Calculated properties

Task: estimate the HSE06 result for Ba4Sr2O5N (space group C2, No. 5) (near configuration).
Answer: total magnetic moment per cell 2 Bohr magnetons and maximum spin magnetic moment on a single atom 0.952 Bohr magnetons

Q: What does r2SCAN give for WPt6Au (space group P4/mmm, No. 123)?
A: The unit-cell edge length a is 3.975 Å and the c is 7.864 Å.

Task: estimate the AM05 result for neutral H at an interstitial site (H_i) in ordered AlP0.5As0.5 (space group P1, No. 1) (32-atom simulation cell) (remark: doubtful: the moment doesn't fit the electron count, so bands are partly filled on this k-mesh).
Answer: calculated widest DOS gap near the Fermi level E_F 0.998 eV and calculated E_LUMO − E_HOMO 0.000 eV

Task: estimate the HSE06 result for a neutral O vacancy defect (Vac_O) (site 2 of 4) in Mg3Zn4O7 (space group C2, No. 5) (28-atom cell, μ_i = μ_i(pure element)) (remark: doubtful: it includes the strain energy of another functional's geometry).
Answer: formation enthalpy 4.49 eV

Q: What does r2SCAN give for the (11-20) face of ordered InP0.6As0.4 (space group R-3m, No. 166) (film thickness 3.9 Å)?
A: The average nearest-neighbor distance ⟨d_NN⟩ is 2.545 Å, the geometric slab thickness excluding atomic radii is 2.447 Å and the shortest interatomic distance d_min is 2.515 Å.

Q: What does BEEF-vdW give for Au substituting for Hg in Ag2HgSnSe4 (space group Pmn21) (1 in 4) (remark: doubtful: it includes the strain energy of another functional's geometry)?
A: The substitutional energy is 0.73 eV.

Q: What does EAM (force field) give for Mg6AgAl (space group I4/mmm) (remark: doubtful: it relaxed to a cell whose proportions differ from the given one's by over 8%)?
A: The C44 is 24.70 GPa, the ν_VRH is 0.341, the v_L (polycrystal) is 4.817 km/s, the transverse elastic wave velocity in the polycrystal is 2.367 km/s and the elastic Debye temperature θ_D is 285.8 K.

Task: estimate the r2SCAN result for the (110) face of ZrAgZn2 (space group Fm-3m, No. 225) (film thickness 9.0 Å).
Answer: DOS within ~0.2 eV of E_F 0.469 states/eV per atom

Task: estimate the PET-OMAD-S (machine-learned potential) result for Sn3Si2 (space group R3m).
Answer: cell volume per atom 28.3 Å^3/atom

Q: What does r2SCAN give for Ti3RuPd4 (space group P4/mmm, No. 123)?
A: The unit-cell edge length a is 3.181 Å and the c is 11.88 Å.

Q: What does SevenNet-l3i5 (machine-learned potential) give for the (100) face of Zr2PdGe2 (space group P4/mbm, No. 127) (film thickness 13.2 Å)?
A: The surface energy is 1.50 J/m^2.

As measured, Rb2SnCl6 (Fm-3m) has an optical gap of 4.42 eV (powder, diffuse reflectance).
Task: estimate the HSE06@PBE result for vacancy-ordered double perovskite Rb2SnCl6 (space group Fm-3m).
Answer: calculated widest DOS gap near the Fermi level E_F 3.851 eV and calculated E_LUMO − E_HOMO 3.851 eV

Task: estimate the HSE06 result for the (11-20) face of Hf2InC (hafnium indium carbide) (space group R3m, No. 160) (film thickness 4.9 Å).
Answer: WF 3.58 eV

Q: What does HSE06 give for the (010) face of Rb4NiO4 (space group C2/m, No. 12) (film thickness 6.3 Å) (remark: doubtful: this k-mesh is coarse for a metal)?
A: The EA is 0.52 eV.

Q: What does MACE-MPA-0 (machine-learned potential) give for W substituting for Ta in TaNb2AlB8 (space group P6/mmm) (1 in 4)?
A: The substitutional energy is 1.57 eV.

Task: estimate the LDA result for a neutral Cd-on-Pb antisite (Cd_Pb) (site 3 of 3) in Pb3CdSn2Se6 (space group P1, No. 1) (24-atom cell, μ_i = μ_i(pure element)) (remark: doubtful: it includes the strain energy of another functional's geometry).
Answer: formation enthalpy 0.48 eV

Q: What does r2SCAN give for a neutral In-on-Sr antisite in SrPt2ZnIn (space group I-4m2) (25-atom cell, from the pure elements)?
A: The formation enthalpy is 2.07 eV.

Task: estimate the PET-OMAD-S (machine-learned potential) result for LaSeF (lanthanum fluoroselenide) (space group P63/mmc, No. 194).
Answer: cell volume per atom 21.3 Å^3/atom

Task: estimate the PBEsol+DMFT result for Li3Cu2O4 (space group C2/m).
Answer: largest lasting magnetic moment of any d shell in the paramagnetic regime 0.397 Bohr magnetons, largest unscreened (instantaneous) d-shell local moment 0.871 Bohr magnetons and quasiparticle mass enhancement 2.124

Task: estimate the PBEsol result for Cd2Zn2Hg2S3Se3 (space group Cm, No. 8).
Answer: calculated energy band gap 0.29 eV

Q: What does r²SCAN+D3(BJ)-ATM give for TiMo2SiC4 (space group P3m1, No. 156)?
A: The DOS within ~0.4 eV of E_F is 0.269 states/eV per atom.

Q: What does AM05 give for Ba3Sr2CaO6 (space group P-62m, No. 189)?
A: The calculated energy band gap is 2.70 eV.

Q: What does HSE06 give for a neutral S vacancy defect (Vac_S) (next to 4 Cd) in Cd3Zn3S2Se4 (space group P3m1, No. 156) (48-atom cell, μ_i = μ_i(pure element))?
A: The formation enthalpy is 2.98 eV.

Task: estimate the HSE06 result for the (11-20) face of UHg2 (space group P6/mmm, No. 191) (film thickness 10.1 Å) (remark: doubtful: it includes the strain energy of another functional's geometry).
Answer: surface energy 0.85 J/m^2